Computed values

Ta2Nb (space group I4/mmm) by PET-OMAD-S (machine-learned potential) -> shear modulus (Hill average) 21.89 GPa, Young's modulus (Hill average) 62.89 GPa, elastic constant C11 194.0 GPa, elastic constant C12 150.4 GPa, elastic constant C13 150.1 GPa, elastic constant C33 196.4 GPa
Hg2Zn3S2Te3 (space group Imm2, orthorhombic), +2% [100] uniaxial strain by Stillinger-Weber (force field) -> lowest optical phonon at the zone centre (negative if imaginary) 39.06 cm⁻¹
ReAlSn (space group P4/nmm, tetragonal) by r2SCAN -> formation energy 0.01 eV per atom
rhombohedral lanthanum chromium oxide by r2SCAN (remark: not the ground state) -> volume 11.8 Å³ per atom; vs expt.: volume = 11.79 Å³/atom (diffraction)
A15 V3Pt (space group Pm-3n), -0.75% uniaxial strain along [110] by TM -> density of states within about 0.2 eV of the Fermi level 1.422 states/eV per atom
CsCaBrCl2 (space group P4/mbm) by PBEsol -> electron effective mass 0.53 electron masses
Rb2BaMgSb2 (space group P-4m2, tetragonal) by PET-OMAD-S (machine-learned potential) -> bulk modulus 17 GPa
CaLaZnSbO6 (space group Cm, monoclinic) by PBEsol -> volume 12.4 Å³ per atom